Calculations on Sn4O (#221) with r2SCAN yield a density of states within about 0.2 eV of the Fermi level of 0.295 states/eV per atom.

Calculations on InGeGaTe3 (#107) (biaxial ε∥ = +2%, (100) plane) with LDA (remark: doubtful: the average over energy may be far from the value at the Fermi level itself, and can even change the other way) yield a density of states within about 0.2 eV of the Fermi level of 0.347 states/eV per atom.

Calculations on SrMgIrGa (#160) with PBEsol yield a density of states within about 0.2 eV of the Fermi level of 0.596 states/eV per atom, a shear modulus (Hill average) of 27.07 GPa, a Young's modulus (Hill average) of 69.34 GPa, an elastic constant C11 of 145.0 GPa, an elastic constant C12 of 66.01 GPa and an elastic constant C13 of 26.78 GPa.

Calculations on ScCu4Al (F-43m) with SCAN+rVV10 yield a density of states within about 0.2 eV of the Fermi level of 0.159 states/eV per atom.

With SCAN+rVV10, we obtain for ZrAuZn2 (#225) (in the TiAuZn2 lattice) a density of states within about 0.2 eV of the Fermi level of 0.431 states/eV per atom and a mean Fermi velocity of 5.006 10⁵ m/s.

Calculations on Mg3Sc4Rh (#123) with r2SCAN (remark: doubtful: the average over energy may be far from the value at the Fermi level itself, and can even change the other way) yield a density of states within about 0.2 eV of the Fermi level of 0.811 states/eV per atom.

Calculations on Au2Pd2SnSb (#160) with PBEsol yield a density of states within about 0.2 eV of the Fermi level of 0.399 states/eV per atom, a Drude plasma energy (mean over directions) of 4.823 eV, a Drude plasma energy (in the basal plane) of 5.256 eV, a Drude plasma energy (along c) of 3.811 eV, a resistivity times mean free path, ρλ (mean over directions) of 15.76 10⁻¹⁶ Ω m² and a resistivity times mean free path, ρλ (in the basal plane) of 13.73 10⁻¹⁶ Ω m².

Calculations on Zr3NbGa2N2 (#156) (in the Ti3NbGa2N2 lattice) with r²SCAN+SOC yield a density of states within about 0.2 eV of the Fermi level of 0.394 states/eV per atom.

Calculations on Cu (Fm-3m) (+3.6% shear strain between [001] and [110]) with AM05 yield a density of states within about 0.2 eV of the Fermi level of 0.296 states/eV per atom, a mean Fermi velocity of 10.97 10⁵ m/s, a Drude plasma energy (mean over directions) of 9.152 eV, a resistivity times mean free path, ρλ (mean over directions) of 6.494 10⁻¹⁶ Ω m², an energy relative to the unstrained cell of 4.282 meV/atom and a shear stress of 3.384 GPa. In experiments on unstrained Cu (Fm-3m), the plasma energy is 8.8 eV (Drude fit to optical data).

Calculations on InH3 (#71) with r²SCAN+D3(BJ) yield a density of states within about 0.2 eV of the Fermi level of 0.152 states/eV per atom and a mean Fermi velocity of 3.958 10⁵ m/s.

Calculations on Sc4S (#166) (under 1 GPa pressure) with r²SCAN+D3(BJ) yield a density of states within about 0.2 eV of the Fermi level of 1.192 states/eV per atom.

With r2SCAN, we obtain for SnGe5 (#44) (+4.5% biaxial strain parallel to (010), zero out-of-plane strain) a density of states within about 0.2 eV of the Fermi level of 0.047 states/eV per atom, an energy relative to the unstrained cell of 44.91 meV/atom and a mean in-plane stress, positive in tension of 5.759 GPa.

Calculations on HfZrSn (I4mm) (on the lattice of HfNbSn) with LDA yield a density of states within about 0.2 eV of the Fermi level of 0.728 states/eV per atom and a mean Fermi velocity of 3.132 10⁵ m/s.

With PBEsol, we obtain for ZrTi3Ag4 (P4mm) a density of states within about 0.2 eV of the Fermi level of 0.594 states/eV per atom, a shear modulus (Hill average) of 53.62 GPa, a Young's modulus (Hill average) of 141.3 GPa, an elastic constant C11 of 219.1 GPa, an elastic constant C12 of 57.29 GPa and an elastic constant C13 of 111.6 GPa.

With HSE06, we obtain for MnFeGa2 (#225) a density of states within about 0.2 eV of the Fermi level of 0.323 states/eV per atom, a spin polarisation near the Fermi level of -21.41 % and a largest spin moment on one atom of 4.051 μB.

With TASK, we obtain for HgBiAs (#160) (in the HgSbAs lattice) a density of states within about 0.2 eV of the Fermi level of 0.231 states/eV per atom and a mean Fermi velocity of 8.127 10⁵ m/s.